DFT results

tetragonal ordered Mg0.75Zn0.25O (space group P4/mmm), biaxial ε_∥ = -0.8%, (001) plane by hybrid DFT (HSE06) → computed minimum direct band gap 5.382 eV
rock-salt NaBr (space group Fm-3m), +3% biaxial strain in the (111) plane, other dimensions held by DFT (r2SCAN) → computed minimum direct band gap 4.757 eV [experiment: unstrained NaBr (rock-salt, Fm-3m): band gap = 7.5 eV (approximate)]
tetragonal SrC2 (space group I4/mmm) by GW (G₀W₀@PBE) → computed minimum direct band gap 4.389 eV
tetragonal GaYN2 (space group P-4m2) by PBE+SOC → computed minimum direct band gap 1.798 eV
gallium antimonide-I, biaxial ε_∥ = +2%, (001) plane by DFT (r2SCAN) (remark: doubtful: the gap is so narrow that the bands may be crossed or inverted) → computed minimum direct band gap 0.066 eV [experiment: unstrained GaSb (zincblende, F-43m): band gap = 0.67 eV (300 K)]
trigonal ordered Ge0.25Si0.75 (space group P3m1), uniaxial strain ∥ [0001]: -1.5%, transverse dimensions constant by GFN1-xTB (tight binding) → computed minimum direct band gap 0.690 eV
antiperovskite Ca3PbO (space group Pm-3m) by hybrid DFT (HSE06) → computed minimum direct band gap 0.392 eV
LiScS2 (space group R-3m), +1.5% uniaxial strain along [1-100] by PBE0 → computed minimum direct band gap 4.286 eV
PbTiO3 (space group P4mm), +2% biaxial strain in the (001) plane by r2SCAN0 → computed minimum direct band gap 4.085 eV
BN (space group Fmm2) by GW (G₀W₀@PBE) → computed minimum direct band gap 6.226 eV [experiment: BN (hexagonal (h-BN), P63/mmc): smallest direct gap = 6.4 eV (film, 300 K, photocurrent spectroscopy)]
rock-salt barium telluride, uniaxial strain ∥ [001]: +1.5% by GW (G₀W₀@PBE) → computed minimum direct band gap 2.872 eV
zinc-blende aluminum arsenide (space group F-43m), uniaxial strain ∥ [001]: -0.8% by DFT (PBEsol) → computed minimum direct band gap 1.881 eV [experiment: unstrained AlAs (F-43m): smallest direct gap = 3.02 eV]
1T-tin disulfide, biaxial ε_∥ = +0.8%, (0001) plane by GW (G₀W₀@PBE) → computed minimum direct band gap 2.224 eV [experiment: unstrained SnS2 (CdI2 type (C6), P-3m1): smallest direct gap = 2.88 eV (direct transition, optical absorption)]
zinc-blende gallium arsenide, at 1.5 GPa by hybrid DFT (HSE06) → computed minimum direct band gap 1.586 eV [experiment: GaAs (sphalerite, F-43m) at ambient pressure: band gap = 1.43 eV (at Γ)]
zinc-blende cadmium selenide, biaxial ε_∥ = +1.6%, (001) plane by HSE06@PBE → computed minimum direct band gap 1.271 eV [experiment: unstrained CdSe (sphalerite, F-43m): band gap = 1.7 eV (300 K, direct)]
rhombohedral magnesium cyanamide (MgCN2) (space group R-3m) by DFT (LDA) → computed minimum direct band gap 4.477 eV
trigonal magnesium germanium nitride (MgGeN2) (space group P3m1), biaxial ε_∥ = +3%, (0001) plane by hybrid DFT (HSE06) → computed minimum direct band gap 1.032 eV [experiment: MgGeN2 (Pna21): band gap = 4.28 eV (film, optical transmittance)]
wurtzite boron phosphide, uniaxial strain ∥ [0001]: +3%, transverse dimensions constant by RPBE → computed minimum direct band gap 2.605 eV [experiment: BP (F-43m): smallest direct gap = 4.25 eV (film, photo- and electroreflectance)]
orthorhombic indium(I) iodide (InI) (space group Cmcm), at 3 GPa by DFT (LDA) → computed minimum direct band gap 0.548 eV
zinc-blende InP (space group F-43m), +1.5% biaxial strain in the (001) plane by DFT (LDA) → computed minimum direct band gap 0.261 eV [experiment: unstrained InP (sphalerite, F-43m): band gap = 1.35 eV (at Γ)]
rock-salt strontium sulfide, at 2 GPa by HSE06@PBE → computed minimum direct band gap 3.919 eV [experiment: SrS (NaCl structure, Fm-3m) at ambient pressure: smallest direct gap = 4.83 eV (2 K, at X)]
cubic BaF2 (space group Fm-3m), -3% biaxial strain in the (111) plane, other dimensions held by RPBE → computed minimum direct band gap 7.009 eV [experiment: unstrained BaF2 (Fm-3m): smallest direct gap = 11.0 eV (far-UV reflectance)]
half-Heusler ScAuSn (space group F-43m), at 0.5 GPa by HSEsol → computed minimum direct band gap 1.817 eV
matlockite-type BaFI (space group P4/nmm) by DFT (PBEsol) → computed minimum direct band gap 3.759 eV
rock-salt calcium telluride (space group Fm-3m) by PBE+D3(BJ) → computed minimum direct band gap 2.579 eV
B1 beryllium oxide by DFT (PBE) → computed minimum direct band gap 8.743 eV [experiment: BeO (P63mc): band gap = 10.6 eV]
rock-salt NaCl (space group Fm-3m) by GW (G₀W₀@PBE) → computed minimum direct band gap 8.087 eV [experiment: band gap = 9.1 eV]
wurtzite Si0.5Ge0.5 by DFT (PBE) → computed minimum direct band gap 0.364 eV
Mg2SSe (space group P-4m2) by DFT (PBEsol) → computed minimum direct band gap 2.707 eV
cubic NaLi2Sb (space group Fm-3m) by DFT (PBEsol) → computed minimum direct band gap 1.732 eV
tetragonal AlBN2 (space group P-4m2), shear strain of +1.5% between the [001] and [100] directions by GW (G₀W₀@PBE) → computed minimum direct band gap 4.583 eV
rhombohedral ordered Ge0.5Si0.5C (space group R3m), biaxial ε_∥ = +1.6%, (0001) plane by PBE0@PBE → computed minimum direct band gap 3.600 eV